CuRuC5N6O (I4mm) | GGA-PBEsol | highest spin moment of any atom 0.629 Bohr magnetons | median photon energy of the optical transitions 6.459 eV | mh* (harmonic average over directions) 1.901 m0
intermetallic CoPt3 (P4/nmm), at the lattice parameters of CoMn3 | HISS (remark: doubtful) | highest spin moment of any atom 1.853 Bohr magnetons [observed: unstrained CoPt3 (Pm-3m): ordered moment 1.64 μB (for Co, polarized neutron diffraction)]
cesium chromium selenide CsCrSe2 (R-3m) | HSE06 | highest spin moment of any atom 3.190 Bohr magnetons
barium erbium copper oxide BaEr2CuO5 (Immm) | HSE06 | highest spin moment of any atom 2.969 Bohr magnetons
GdBaO6I (P312) | GGA-PBEsol | highest spin moment of any atom 6.766 Bohr magnetons
barium iron platinum oxide BaFePtO6 (P-31c), (0001)-layered antiferromagnetic order | MN12-SX | highest spin moment of any atom 2.776 Bohr magnetons
MnCrSb2O8 (Cmmm) | HSE06 | highest spin moment of any atom 3.770 Bohr magnetons
Eu2Cs2PAs (P4mm) | r²SCAN | highest spin moment of any atom 6.569 Bohr magnetons
strontium lutetium iron oxide SrLuFe2O5 (P4/mmm) | HISS | highest spin moment of any atom 3.971 Bohr magnetons
silver cobalt tin sulfide Ag2CoSnS4 (I-4), (001)-plane biaxial strain: +1%, cell clamped out of plane | GGA-PBEsol | highest spin moment of any atom 1.940 Bohr magnetons | E_strained − E_unstrained 1.922 meV atom⁻¹ | average in-plane stress (σxx + σyy)/2 (tensile > 0) 1.403 GPa
Ce2O2S (P-3m1) | GGA-PBEsol | highest spin moment of any atom 0.777 Bohr magnetons
Fe3N2 (R-3c), spins 120° order | HSE06 | highest spin moment of any atom 2.727 Bohr magnetons
cadmium vanadium fluoride CdVF6 (Fm-3m), FM | r²SCAN | highest spin moment of any atom 0.991 Bohr magnetons
copper vanadium oxide CuV2O6 (P-1) | r²SCAN | highest spin moment of any atom 0.633 Bohr magnetons [observed: ordered moment 0.7 μB (triclinic, for Cu, 0 K, powder neutron diffraction with NMR extrapolation)]
MnAlBSnO6 (R3), at the lattice parameters of HgAlBSnO6 | TASK | highest spin moment of any atom 4.630 Bohr magnetons
rubidium erbium sulfide RbErS2 (R-3m), +2% [1-100] uniaxial strain | r2SCAN0 | highest spin moment of any atom 2.954 Bohr magnetons